Computed values

MS0 gives C15 MgZn₂ a volume per atom of 16 A^3/atom. In the lab, MgZn2 (P63/mmc) shows a volume of 16.23 Å³/atom (diffraction).
r2SCAN predicts that Ti3InN (space group Pm-3m) (+1% biaxial strain in the (001) plane) has a volume per atom of 15 A^3/atom.
PBEsol gives rhombohedral Ga₂O₅Zn₂ (space group R3m, #160) (-3% isotropic strain within the (10-10) plane) a volume per atom of 11 A^3/atom.
PET-MAD-S 1.6 (machine-learned potential) gives tetragonal Pt₅RhY₂Zr₄ (space group I4/mmm, #139) a volume per atom of 20 A^3/atom.
PBEsol predicts that orthorhombic Al₃AsPSb (space group Imm2, #44) has a volume per atom of 24 A^3/atom.
r²SCAN+D3(BJ) predicts that rhombohedral CuS₃Sn (space group R-3, #148) (uniaxial strain ∥ [0001]: -0.75%) has a volume per atom of 21 A^3/atom.
HSE06 predicts that hexagonal Be₅Zr (space group P6/mmm, #191) has a volume per atom of 10 A^3/atom.
HSE06 predicts that cubic Cu₃Sc (space group Fm-3m, #225) has a volume per atom of 15 A^3/atom.
vdW-DF-C09 gives tetragonal germanium monoxide (space group I4/m, #87) a volume per atom of 17 A^3/atom.
HISS+SOC predicts that tetragonal Au₂LaZn₂ (space group I4/mmm, #139) (uniaxial strain ∥ [001]: +1%) has a volume per atom of 21 A^3/atom.
PBEsol predicts that rhombohedral Ga₃VZn₃ (space group R-3m, #166) has a volume per atom of 15 A^3/atom.
PBEsol gives hexagonal BaGa₂Pt₃ (space group P6/mmm, #191) a volume per atom of 19 A^3/atom.
PBEsol gives monoclinic N₆VWZr₄ (space group C2/m, #12) (remark: not the ground state) a volume per atom of 11 A^3/atom.
PBEsol predicts that hexagonal Ge₂SiTi₆ (space group P-62m, #189) has a volume per atom of 16 A^3/atom.
HSE06 gives tetragonal Cu₂InO₂ScTe₂ (space group P4mm, #99) (under 15 GPa pressure) a volume per atom of 15 A^3/atom.
PET-OMat-S (machine-learned potential) predicts that cubic ordered SrSe₀.₇₅S₀.₂₅ (space group Pm-3m, #221) has a volume per atom of 30 A^3/atom.
PBEsol gives orthorhombic CuGaW₂ (space group Pmmm, #47) a volume per atom of 14 A^3/atom.
r²SCAN+SOC predicts that monoclinic BaNbO₆Ta (space group Cm, #8) (uniaxial strain ∥ [001]: +0.75%) has a volume per atom of 16 A^3/atom.
PBEsol gives tetragonal BaHfN₂ (space group P4/nmm, #129) a volume per atom of 18 A^3/atom.
r2SCAN predicts that tetragonal CaCrMnP₂ (space group I-4m2, #119) (-3% isotropic strain within the (100) plane) (remark: doubtful) has a volume per atom of 16 A^3/atom.
PET-MAD-S 1.6 (machine-learned potential) gives tetragonal Hg₂MgSe₂Te (space group I-4m2, #119) a volume per atom of 30 A^3/atom.
r²SCAN+SOC predicts that rhombohedral As₂Ga₃InP₂ (space group R3m, #160) has a volume per atom of 23 A^3/atom.
MACE-MPA-0 (machine-learned potential) predicts that Pd2AgZn (space group Fm-3m) has a volume per atom of 16 A^3/atom.
r²SCAN+D3(BJ) gives rhombohedral CaMgO₂ (space group R-3m, #166) (-1.6% isotropic strain within the (0001) plane) a volume per atom of 11 A^3/atom.
PBEsol predicts that monoclinic BeMgO₂ (space group Cm, #8) has a volume per atom of 9 A^3/atom.
r2SCAN gives trigonal O₆Ru₂Sr (space group P-31m, #162) (-0.8% isotropic strain within the (10-10) plane) a volume per atom of 13 A^3/atom.
PET-OMat-S (machine-learned potential) predicts that CoGe2 (space group Fm-3m) has a volume per atom of 15 A^3/atom.
mBEEF predicts that cubic AuNaTe (space group F-43m, #216) has a volume per atom of 24 A^3/atom. In experiments on AuNaTe (P63/mmc), the volume is 25.54 Å³/atom (diffraction).
r²SCAN+SOC predicts that tetragonal Au₂RuZr (space group P4/mmm, #123) has a volume per atom of 17 A^3/atom.
r²SCAN+D3(BJ) predicts that KRbAu2 (space group P4/mmm) has a volume per atom of 31 A^3/atom.
HSE06 gives alpha-ThSi2-type LaSi2 (space group I41/amd) a volume per atom of 22 A^3/atom.
revTPSS gives cubic Pd₃Zr (space group Pm-3m, #221) a volume per atom of 16 A^3/atom. In the lab, Pd3Zr (P63/mmc) shows a volume of 15.74 Å³/atom (diffraction).